DFT results

* ScTlS$_{2}$ [R-3m]: HSE06 hybrid DFT calculated E$_{gap}$ 1.3 eV; vs observed: ScTlS2 (P63/mmc): band gap = 1.51 eV (optical)
* Cs$_{2}$CdSe$_{2}$O$_{6}$ [R-3m]: HSE06 hybrid DFT calculated E$_{gap}$ 5.2 eV
* Hf$_{4}$Cs$_{8}$AsF$_{21}$ [Pm]: r2SCAN meta-GGA calculated E$_{gap}$ 2.2 eV
* ordered Ga$_{0.5}$Al$_{0.5}$WO$_{4}$ [Cm]: HSE06 hybrid DFT calculated E$_{gap}$ 2.2 eV
* LaPbO$_{2}$Cl [I4mm]: r2SCAN+rVV10 calculated E$_{gap}$ 3.4 eV
* La5AcIn2 [P4/mmm]: DFT (PBEsol) calculated E$_{gap}$ 0.0 eV
* AuNaO$_{2}$ [Cmcm]: r2SCAN meta-GGA calculated E$_{gap}$ 1.5 eV
* Pb(HCO$_{2}$)$_{2}$ [Fmm2]: r2SCAN meta-GGA calculated E$_{gap}$ 3.8 eV
* SrAs [P6$_{3}$/mmc]: r2SCAN+rVV10 calculated E$_{gap}$ 0.3 eV
* double perovskite YSr$_{2}$SbO$_{6}$: HSE06 hybrid DFT calculated E$_{gap}$ 5.8 eV
* PbNaSbS$_{3}$ [Cm]: r2SCAN+rVV10 calculated E$_{gap}$ 1.0 eV
* Ti$_{2}$PoO$_{6}$ [P-31m]: HSE06 hybrid DFT calculated E$_{gap}$ 2.5 eV
* double perovskite MgBa$_{2}$TeO$_{6}$: DD-r2SCANH with spin-orbit coupling calculated E$_{gap}$ 5.4 eV
* Cs2BiH [Cmcm]: G0W0 with spin-orbit coupling calculated E$_{gap}$ 1.3 eV
* CoK$_{2}$IO$_{6}$ [I4/mmm]: HSE06 hybrid DFT calculated E$_{gap}$ 1.9 eV
* ScAuO$_{2}$ [R-3m], start: HSE06: G₀W₀@HSE06 with spin-orbit coupling calculated E$_{gap}$ 3.3 eV